crystal & space group & case & functional & result & measured \\
\hline
alane & R$\bar{3}$c & -2% strain applied along the [0001] axis & PBE & theoretical electronic band gap 2.3 eV & unstrained AlH3 (R-3c): optical gap = 3.72 eV (powder, UV-vis diffuse reflectance absorption edge) \\
B2 CoAl & Pm-3m & +1% biaxial strain in the (110) plane, other dimensions held & PBEsol & density of electronic states g(E) within roughly 0.2 eV on either side of the Fermi level 0.469 states/eV per atom; Fermi velocity averaged over the Fermi surface 3.012 10⁵ m/s & - \\
LuAlTa$_{2}$O$_{8}$ & P2 & - & SevenNet-l3i5 (machine-learned potential) & lowest Γ-point phonon frequency excluding acoustic modes (imaginary reported as negative) 94.84 cm⁻¹ & - \\
silica & C222$_{1}$ & -2% isotropic strain within the (001) plane & PBE & atomic volume 15 Å³/atom & unstrained SiO2 (C2221): volume = 15.08 Å³/atom (diffraction) \\